First-principles data

Q: What does hybrid DFT (HSE06) give for KYSiS4 in P21?
A: The computed band gap is 3.87 eV.

Q: What does DFT (r2SCAN) give for half-Heusler TiRuSb in #216?
A: The computed band gap is 0.00 eV.

Task: estimate the hybrid DFT (HSE06) result for TlCuSc2Se4 in R3m.
Answer: computed band gap 1.29 eV

Task: estimate the DFT (r2SCAN) result for YCu4Al8 in #139.
Answer: computed band gap 0.00 eV

Task: estimate the hybrid DFT (HSE06) result for CuThON in #160.
Answer: computed band gap 3.21 eV

Q: What does DFT (r2SCAN) give for La3SnN in #221?
A: The computed band gap is 0.00 eV.

Task: estimate the hybrid DFT (HSE06) result for TlAgTe in #62.
Answer: computed band gap 1.08 eV

Q: What does hybrid DFT (HSE06) give for Ca3NF3 in #221?
A: The computed band gap is 3.40 eV.

Task: estimate the DFT (r2SCAN) result for ZnRe2O8 in P-3m1.
Answer: computed band gap 4.55 eV

Task: estimate the hybrid DFT (HSE06) result for TlThSbO6 in #149.
Answer: computed band gap 3.85 eV

Task: estimate the DFT (r2SCAN) result for K2Na3La3O7 in P3m1.
Answer: computed band gap 1.35 eV

Task: estimate the DFT (r2SCAN) result for PdAuSb2 in P-3m1.
Answer: computed band gap 0.00 eV

Q: What does r2SCAN+rVV10 give for RbSi3P3 in Cmc21?
A: The computed band gap is 1.21 eV.

Q: What does r2SCAN+rVV10 give for ThAuAs in #129?
A: The computed band gap is 0.00 eV.

Task: estimate the an optimally tuned hybrid with spin-orbit coupling result for chalcopyrite LiInTe2 in I-42d.
Answer: computed band gap 2.52 eV
Experiment gives it a band gap of 1.5 eV (tetragonal, direct).

Task: estimate the hybrid DFT (HSE06) result for RbH in Pm-3m.
Answer: computed band gap 3.38 eV
As measured, RbH (Fm-3m) has a band gap of 4.91 eV (powder, optical transmission).